DFT results

In the lab, undoped HgS (α (cinnabar, hexagonal), P3121) shows a band gap of 2.0 eV.
Q: What does r²SCAN0 give for a palladium substitutional on mercury in alpha-HgS (substitution level 1/12)?
A: The calculated widest band gap in the vicinity of the Fermi level is 2.172 eV and the calculated HOMO-LUMO energy gap ΔEHL is 2.172 eV.

Task: estimate the HSE06 result for a hafnium substitutional on zirconium in O8P2SrZr [P-1] (substitution level 1/4) (remark: doubtful: the cell isn't fully relaxed).
Answer: calculated widest band gap in the vicinity of the Fermi level 6.170 eV and calculated HOMO-LUMO energy gap ΔEHL 6.170 eV

Q: What does HSE06 give for a mercury substitutional on aluminum in AlAsCdSe [R3m] (substitution level 1/7)?
A: The calculated widest band gap in the vicinity of the Fermi level is 1.548 eV and the calculated HOMO-LUMO energy gap ΔEHL is 0.000 eV.

Task: estimate the DSH result for Mg2C [Fm-3m].
Answer: calculated widest band gap in the vicinity of the Fermi level 1.581 eV and calculated HOMO-LUMO energy gap ΔEHL 1.581 eV

Task: estimate the PBEsol result for a neutral zirconium vacancy in a sheet of SeTeZr (36-atom simulation cell).
Answer: calculated widest band gap in the vicinity of the Fermi level 0.290 eV and calculated HOMO-LUMO energy gap ΔEHL 0.290 eV

Experiment gives Cu2MgS4Si (Pmn21) a band gap of 3.2 eV (orthorhombic).
Q: What does HISS give for wurtzite-stannite Cu2MgS4Si?
A: The calculated widest band gap in the vicinity of the Fermi level is 3.744 eV and the calculated HOMO-LUMO energy gap ΔEHL is 3.744 eV.

Task: estimate the r²SCAN+D4 result for CdS2SeZn2 [R3m].
Answer: calculated widest band gap in the vicinity of the Fermi level 1.254 eV and calculated HOMO-LUMO energy gap ΔEHL 1.254 eV

Q: What does GW (G0W0 from HSE06) give for MgAl10O16 [R3m]?
A: The calculated widest band gap in the vicinity of the Fermi level is 8.008 eV and the calculated HOMO-LUMO energy gap ΔEHL is 8.008 eV.

Task: estimate the HSE06 result for La substituting for Ba in BaSc2ZrO6 [Pmn21] (1 in 4).
Answer: calculated widest band gap in the vicinity of the Fermi level 4.869 eV, calculated HOMO-LUMO energy gap ΔEHL 0.018 eV, total magnetic moment per cell 1 μB and largest atomic spin magnetic moment 0.108 μB

In experiments on undoped MnSe (NaCl type, Fm-3m), the band gap is 2.5 eV.
Q: What does AM05 give for Cu substituting for Mn in MnSe [I-4m2] (1 in 16)?
A: The calculated widest band gap in the vicinity of the Fermi level is 1.120 eV and the calculated HOMO-LUMO energy gap ΔEHL is 0.000 eV.

Q: What does HSE06+D3(BJ) give for a neutral Sb-on-Te antisite (site 5 of 9) in InSb5Te9 [P1] (30-atom cell)?
A: The calculated widest band gap in the vicinity of the Fermi level is 0.337 eV and the calculated HOMO-LUMO energy gap ΔEHL is 0.000 eV.

Task: estimate the DD-r²SCANH result for a zinc substitutional on copper in sulvanite-type Cu3Te4V (substitution level 1/12).
Answer: calculated widest band gap in the vicinity of the Fermi level 0.416 eV, calculated HOMO-LUMO energy gap ΔEHL 0.416 eV, total magnetic moment per cell 1 μB and largest atomic spin magnetic moment 1.285 μB

Task: estimate the DD-PBE0 result for a neutral aluminum vacancy (site 1 of 2) in AlGa2P3 [Pm] (24-atom simulation cell) (remark: doubtful: the moment doesn't fit the electron count, so bands are partly filled on this k-mesh).
Answer: calculated widest band gap in the vicinity of the Fermi level 1.312 eV, calculated HOMO-LUMO energy gap ΔEHL 0.000 eV, total magnetic moment per cell 0.750 μB and largest atomic spin magnetic moment 0.165 μB

Q: What does HSE06 give for a neutral O interstitial in orthorhombic CaHfO3 [Pnma] (40-atom cell)?
A: The calculated widest band gap in the vicinity of the Fermi level is 6.110 eV and the calculated HOMO-LUMO energy gap ΔEHL is 6.110 eV.

Task: estimate the r²SCANh+SOC result for a neutral S vacancy (site 3 of 8) in Sn3Pt2S8Se2 [P3m1] (60-atom cell).
Answer: calculated widest band gap in the vicinity of the Fermi level 1.028 eV and calculated HOMO-LUMO energy gap ΔEHL 1.028 eV

Q: What does EV93 give for Li9NS3 [Pm-3m]?
A: The calculated widest band gap in the vicinity of the Fermi level is 2.919 eV and the calculated HOMO-LUMO energy gap ΔEHL is 2.919 eV.

Q: What does HSE06 give for Ag3O4P [R3c]?
A: The calculated widest band gap in the vicinity of the Fermi level is 2.027 eV and the calculated HOMO-LUMO energy gap ΔEHL is 2.027 eV.

Task: estimate the MS1 result for Hf2S3Se5Zr2 [Pm].
Answer: calculated widest band gap in the vicinity of the Fermi level 0.730 eV and calculated HOMO-LUMO energy gap ΔEHL 0.730 eV

Task: estimate the r²SCANh result for a neutral As-on-Sb antisite (site 2 of 3) in Ga7AsSb6 [Imm2] (28-atom cell).
Answer: calculated widest band gap in the vicinity of the Fermi level 0.602 eV and calculated HOMO-LUMO energy gap ΔEHL 0.602 eV

Q: What does HISS give for the neutral iron self-interstitial in Fe2O4Y [C2/m] (28-atom simulation cell)?
A: The calculated widest band gap in the vicinity of the Fermi level is 1.794 eV, the calculated HOMO-LUMO energy gap ΔEHL is 1.794 eV, the total magnetic moment per cell is 4 μB and the largest atomic spin magnetic moment is 4.087 μB.

In experiments on undoped CoLi2S4Sn (monoclinic, Pc), the band gap is 2.42 eV.
Q: What does HSE06 give for an antimony substitutional on cobalt in wurtz-kesterite CoLi2S4Sn (substitution level 1/4)?
A: The calculated widest band gap in the vicinity of the Fermi level is 1.046 eV, the calculated HOMO-LUMO energy gap ΔEHL is 0.715 eV, the total magnetic moment per cell is 8 μB and the largest atomic spin magnetic moment is 2.587 μB.

Task: estimate the r2SCAN result for a zinc substitutional on aluminum in AlB4InN6 [P3m1] (substitution level 1/4).
Answer: calculated widest band gap in the vicinity of the Fermi level 0.812 eV and calculated HOMO-LUMO energy gap ΔEHL 0.000 eV

In experiments on undoped AsSe3Tl3 (R3m), the band gap is 1.3 eV.
Task: estimate the PBEsol result for a neutral arsenic vacancy in AsSe3Tl3 [R3m] (28-atom simulation cell).
Answer: calculated widest band gap in the vicinity of the Fermi level 0.432 eV and calculated HOMO-LUMO energy gap ΔEHL 0.000 eV

Task: estimate the r2SCAN result for a neutral zinc-on-mercury antisite (next to 3 Se and 1 Te) in HgSeTeZn [R3m] (32-atom simulation cell).
Answer: calculated widest band gap in the vicinity of the Fermi level 0.229 eV and calculated HOMO-LUMO energy gap ΔEHL 0.229 eV

Task: estimate the HISS result for LuO12Sr5 [P1] (pair arrangement: intermediate).
Answer: calculated widest band gap in the vicinity of the Fermi level 5.349 eV and calculated HOMO-LUMO energy gap ΔEHL 5.349 eV

In experiments on undoped Mo3O8Zn2 (polar hexagonal A2Mo3O8 (kamiokite type), P63mc), the band gap is 1.75 eV (single crystal, optical transmittance).
Task: estimate the HSE06 result for a gold substitutional on molybdenum in Mo3O8Zn2 [P63mc] (substitution level 1/6) (remark: doubtful: this method may have relaxed the cell to another structure than the given one).
Answer: calculated widest band gap in the vicinity of the Fermi level 0.385 eV and calculated HOMO-LUMO energy gap ΔEHL 0.000 eV

Q: What does GW (G0W0 from HSE06) give for a neutral selenium-on-beryllium antisite (site 2 of 2) in Be3S2Se2Zn [Cmm2] (32-atom simulation cell)?
A: The calculated widest band gap in the vicinity of the Fermi level is 2.584 eV and the calculated HOMO-LUMO energy gap ΔEHL is 2.584 eV.

Task: estimate the HISS result for a gallium substitutional on zinc in Ag2Cl4Zn [I-4] (substitution level 1/5).
Answer: calculated widest band gap in the vicinity of the Fermi level 2.716 eV, calculated HOMO-LUMO energy gap ΔEHL 1.245 eV, total magnetic moment per cell 1 μB and largest atomic spin magnetic moment 0.336 μB

Q: What does r2SCAN give for a neutral Cu interstitial in SrCaPb2Te4 [P2/m] (32-atom cell)?
A: The calculated widest band gap in the vicinity of the Fermi level is 1.737 eV and the calculated HOMO-LUMO energy gap ΔEHL is 0.000 eV.

Experimentally, undoped InSe (R3m) has a band gap of 1.35 eV (at an unstated temperature, from exciton peaks in transmission).
Q: What does HSE06 give for a gold substitutional on indium (site 2 of 2) in gamma-InSe (substitution level 1/14) (remark: doubtful)?
A: The calculated widest band gap in the vicinity of the Fermi level is 0.493 eV.

Task: estimate the HSE06 result for a 2D slab of AcIPt.
Answer: calculated widest band gap in the vicinity of the Fermi level 1.008 eV and calculated HOMO-LUMO energy gap ΔEHL 1.008 eV

Task: estimate the TASK result for C4N6Ni [P42/mnm] (remark: doubtful).
Answer: calculated widest band gap in the vicinity of the Fermi level 2.428 eV